DFT results

HgMgSe2 in No. 122, +2% uniaxial strain along [001] by PET-OMat-S (machine-learned potential) → lowest optical-branch frequency at the BZ center (negative for an imaginary mode) 30.49 cm⁻¹
Pb2HgI4 in No. 12 by PBEsol → S-wave velocity of the polycrystalline material 0.758 km/s, Debye temperature from elastic constants 69.49 K
Sn6AuNi5 in No. 148, -0.75% biaxial strain in the (0001) plane by SevenNet-l3i5 (machine-learned potential) → mean atomic volume 18.2 Å³ per atom
LaPbSbO6 in P312 by PBEsol → directionally averaged long-wavelength refractive index 2.125, optical anisotropy Δn (ne − no) -0.161
AlZnPdRh in No. 99, -1.5% uniaxial strain along [110] by PET-MAD-S 1.6 (machine-learned potential) → lowest optical-branch frequency at the BZ center (negative for an imaginary mode) 114.4 cm⁻¹
chalcopyrite zinc silicon arsenide by PBEsol → lowest optical-branch frequency at the BZ center (negative for an imaginary mode) 71.01 cm⁻¹
BaSiF6 (barium hexafluorosilicate) in No. 166, +2% uniaxial strain along [0001] by LDA → mean atomic volume 12.3 Å³ per atom [experimental value: unstrained BaSiF6 (R-3m): volume 13.08 Å³/atom (diffraction)]
SnCdPb3S5 in No. 160, -1% uniaxial strain along [0001] by HSE06 → calculated smallest direct gap 0.736 eV, total energy per atom referenced to zero strain 0.481 meV per atom, longitudinal stress in uniaxial tension (+) or compression (−) -0.615 GPa
I8BrCl3 in No. 1, -2.25% biaxial strain in the (100) plane, other dimensions held by rVV10 → total energy per atom referenced to zero strain 3.718 meV per atom, mean in-plane stress σ∥ (positive = tensile) -0.736 GPa
rutile chromium dioxide in No. 136 by SCAN (remark: not the ground state) → mean density of states in a window of roughly ±0.2 eV centred on EF 0.317 states/eV per atom, largest local magnetic moment (spin contribution) 2.066 μ_B
Be4TeSe3 in No. 38 by r2SCAN+D3(BJ) → lowest optical-branch frequency at the BZ center (negative for an imaginary mode) 32.05 cm⁻¹, average ε∞ 5.734, directionally averaged long-wavelength refractive index 2.394
HfRh2Cu in P4/mmm by HSE06 → elastic tensor component C13 169.3 GPa, elastic tensor component C33 291.5 GPa, elastic tensor component C44 111.6 GPa, Hill-averaged Poisson ratio 0.304, longitudinal acoustic velocity (polycrystalline average) 5.064 km/s, S-wave velocity of the polycrystalline material 2.687 km/s
In2RuFeSc2 in No. 38, +3.6% uniaxial strain along [100], other dimensions held by MACE-MPA-0 (machine-learned potential) → total energy per atom referenced to zero strain 13.26 meV per atom, longitudinal stress in uniaxial tension (+) or compression (−) 6.150 GPa
TaSnSi2CGe3 in Cm by mBEEF → formation enthalpy 0.42 eV/atom
pyrite-type NiAs2 in Pa-3 by r²SCAN → mean atomic volume 15.8 Å³ per atom [experimental value: volume 16.01 Å³/atom (diffraction)]
Cu2Ga2TeS3 in C2 by PET-MAD-S 1.6 (machine-learned potential) → isotropic shear modulus μ (Hill approximation) 30.90 GPa, E_Hill 80.81 GPa, maximum zone-centre vibrational frequency of the computational cell 326.7 cm⁻¹, mixing enthalpy with respect to I-42d CuGaS2 and I-42d CuGaTe2 38.82 meV per atom, Hill-averaged Poisson ratio 0.307, longitudinal acoustic velocity (polycrystalline average) 4.742 km/s